[DFT-LDA] Sc2Si2O7 (P2_1/c) (remark: doubtful: it includes the strain energy of another functional's geometry): formation energy = -3.56 eV/atom
[PET-OMat-S (machine-learned potential)] RhPtNi2Ge2 (P4mm): shear modulus (Hill average) = 58.69 GPa, Young's modulus (Hill average) = 159.4 GPa, elastic constant C11 = 228.0 GPa, elastic constant C12 = 165.7 GPa, elastic constant C13 = 147.8 GPa, elastic constant C33 = 320.9 GPa
[r²SCAN] Ti2IrRh3Sn2 (C222): density of states within about 0.4 eV of the Fermi level = 0.498 states/eV per atom, highest zone-centre vibration of the computed cell = 299.0 cm⁻¹, energy of mixing from TiRh2Sn and TiIr2Sn in the I4/mmm structure = -5.382 meV/atom
[r²SCAN] Cs2Sn2Br4ClI (Amm2): electron effective mass = 0.19 m_e
[HSE] chalcopyrite MgSiP2, uniaxially strained by +1% along [100]: theoretical smallest direct gap = 1.968 eV [lab value: unstrained MgSiP2 (chalcopyrite, I-42d): band gap 2.34 eV (UV-vis-NIR transmittance)]
[r²SCAN] Zr2RuIn (P4/mmm): lowest optical phonon at the zone centre (negative if imaginary) = 76.04 cm⁻¹
[PET-OMAD-S+D3(BJ) (machine-learned potential)] BeZn4S5 (I-4m2): elastic constant C44 = 52.59 GPa, Poisson's ratio (Hill average) = 0.303, longitudinal speed of sound in a polycrystal = 5.796 km/s, transverse speed of sound in a polycrystal = 3.079 km/s, elastic Debye temperature = 393.6 K
[r²SCAN] As4SiS8 (F-43m): lattice constant a = 10.49 Å, density = 3.358 g/cm³, mean distance to the nearest neighbour = 2.310 Å, shortest distance from S to its first shell of neighbours = 2.135 Å, longest distance from S to its first shell of neighbours = 2.419 Å
[r²SCAN] Ti4Ga2CN (P-3m1): resistivity from phonons at 300 K (in the basal plane) = 28.17 μΩ cm, resistivity from phonons at 300 K (along c) = 48.16 μΩ cm, electron-phonon coupling constant λ = 0.596, electrons' mean free path at 300 K = 7.331 nm
[PET-OMat-S (machine-learned potential)] Sc2C (P-3m1), -0.5% biaxial strain in the (0001) plane (remark: without LO-TO splitting): highest zone-center phonon = 458 cm-1
[GGA-PBEsol] ZnHgS2 (I-42d): elastic Debye temperature = 234.6 K
[SevenNet-l3i5 (machine-learned potential)] TbGeBi (Cmcm): bulk modulus = 62 GPa
[r²SCAN] CaCd2ZnSe4 (R3m), at 1 gigapascals: volume = 28.1 Å³/atom
[HSE] Sc3Te2S2 (C2/m): theoretical band gap = 0.00 eV
[revPBE0] GaO (Imm2), uniaxially strained by +1% along [010]: theoretical band gap = 3.55 eV
[SevenNet-l3i5 (machine-learned potential)] Hf2GeN (P6_3/mmc), -2.4% biaxial strain parallel to (0001): energy relative to the unstrained cell = 12.86 meV/atom, mean in-plane stress, positive in tension = -5.848 GPa
[AM05] ScNiAs (F-43m), -1% biaxial strain in the (001) plane: volume = 15.8 Å³/atom
[r²SCAN] NaRhSe2 (P-3m1): electron effective mass = 0.31 m_e
[PET-OMat-S (machine-learned potential)] GeSnS2 (C2/m): lowest optical phonon at the zone centre (negative if imaginary) = -88.68 cm⁻¹
[vdW-DF2] TiSn2S6 (C2/m): volume = 24.4 Å³/atom
[HSE] CdGeP2 (P-4m2), on the lattice of ZnGeP2: theoretical band gap = 0.68 eV [lab value: unstrained CdGeP2 (I-42d): band gap 1.8 eV]
[BLYP] PbMgC2O6 (R-3): lowest optical phonon at the zone centre (negative if imaginary) = 85.53 cm⁻¹
[DFT-LDA] 2H-TaS2, -1.5% biaxial strain parallel to (0001): volume = 17.3 Å³/atom [lab value: unstrained TaS2 (P63/mmc): volume 19.18 Å³/atom (diffraction)]
[GGA-PBEsol] CuPt-ordered Ga2PAs: formation energy = -0.35 eV/atom